DFT results

TiO2(B) [C2/m] by DFT-r2SCAN => volume 12 Å³/atom; vs expt.: TiO2 (P42/mnm): volume = 10.38 Å³/atom (diffraction)